DFT results

Cr4CaCoO8 (F-43m) / HSE06 (remark: not the ground state) / calculated electronic band gap: 4.2 eV
InBiS3, 2D sheet / LDA (remark: doubtful: the gap is so narrow that the bands may be crossed or inverted) / calculated electronic band gap: 0.1 eV
TiZrS4 (P21/m) / HSE06 / calculated electronic band gap: 1.3 eV
MoWS2Se2 (P-6m2) / r2SCAN / calculated electronic band gap: 0.9 eV; vs experiment: MoWS2Se2 (alloy, P63/mmc): optical gap 1.74 eV (nanostructure, UV-Vis absorbance)
TiSnBa2O6 (P4/mmm), initial symmetry P4/mmm / rSCAN / calculated electronic band gap: 2.2 eV
KCsClI (R3m) / HSE06@PBE / calculated electronic band gap: 4.7 eV
PtZrSe3Te, 2D sheet, biaxial in-plane strain ε = +1% / PBE / calculated electronic band gap: 0.0 eV
cubic perovskite CrBaO3 / HSE06 (remark: not the ground state) / calculated electronic band gap: 0.0 eV
Hg6S3Se2Te (P3m1) / rev-vdW-DF2 / calculated electronic band gap: 0.0 eV
TiO2 (Fm-3m), lattice parameters set to ZrO2 values / LDA / calculated electronic band gap: 0.9 eV; vs experiment: unstrained TiO2 (phase not stated): band gap 3.0 eV (298 K)
ScB3P4 (Imm2), 3 GPa / r2SCAN+rVV10 / calculated electronic band gap: 0.0 eV
CdK2F2Cl2 (I4/mmm) / PBEsol / calculated electronic band gap: 3.4 eV
Pb3SnSSe2Te (Fmmm) / PBEsol / calculated electronic band gap: 0.0 eV
SnSi3 (R3m) / HSE06@PBE / calculated electronic band gap: 0.7 eV
AuHO (Aem2), -2.4% biaxial strain parallel to (100), zero out-of-plane strain / PBE+D3 / calculated electronic band gap: 0.2 eV
Co2GeSi (P21) / PBE0 (remark: doubtful: the step to a band edge, which was taken from another method's bands, may not hold here) / calculated electronic band gap: 0.7 eV
VZrS4 (P-6m2), +1% biaxial strain parallel to (0001), zero out-of-plane strain / HSE03 / calculated electronic band gap: 0.0 eV
SnO2 (P42/nmc), lattice parameters set to ZrO2 values / GW (G0W0@PBE) / calculated electronic band gap: 1.9 eV; vs experiment: unstrained SnO2 (rutile, P42/mnm): band gap 3.7 eV
SnGe3 (P3m1) / rev-vdW-DF2 / calculated electronic band gap: 0.0 eV
ZnMgO2 (P3m1), under uniaxial strain of -1.5% in the [0001] direction / GLLB-SC / calculated electronic band gap: 3.6 eV; vs experiment: Mg0.5Zn0.5O (alloy): band gap 4.5 eV (film, metastable solid solution)
wurtzite HgTe, optimized starting from the Cmc2_1 phase / B3LYP / calculated electronic band gap: 0.5 eV; vs experiment: HgTe (F-43m): band gap 0.0 eV (300 K)
hexagonal TaB2, 4 GPa / PBE / calculated electronic band gap: 0.0 eV; vs experiment: TaB2 (P6/mmm) at ambient pressure: band gap 0 eV (metallic, no gap)
In4AlAs5 (R3m) / PBEsol0 / calculated electronic band gap: 1.1 eV
cubic perovskite ScLaO3 / AM05 / calculated electronic band gap: 2.8 eV; vs experiment: ScLaO3 (Pnma): band gap 6.0 eV (onset of optical conductivity)
AlBi2ScO6 (P-6m2) / GW (G0W0@PBE) / calculated electronic band gap: 2.0 eV
InAg (C2/m), biaxially strained by +1.5% in the (001) plane / LDA (VWN) / calculated electronic band gap: 0.0 eV
Mo2SSe3 (P3m1), biaxially strained by -1.5% in the (0001) plane / GW (G0W0@PBE) / calculated electronic band gap: 1.0 eV
ZnEuSe2 (R-3m) / LDA (VWN) / calculated electronic band gap: 0.0 eV
YLaO3 (P3m1) / HSE03 / calculated electronic band gap: 5.3 eV
GaInSSe (R3m), under uniaxial strain of +3% in the [11-20] direction / HSE06@PBE / calculated electronic band gap: 1.3 eV
Ga3InSe4 (P3m1), under uniaxial strain of +1.2% in the [11-20] direction / revPBE+D3(BJ) / calculated electronic band gap: 0.5 eV
Nb3NaK2O9 (P3m1) / RPBE / calculated electronic band gap: 2.5 eV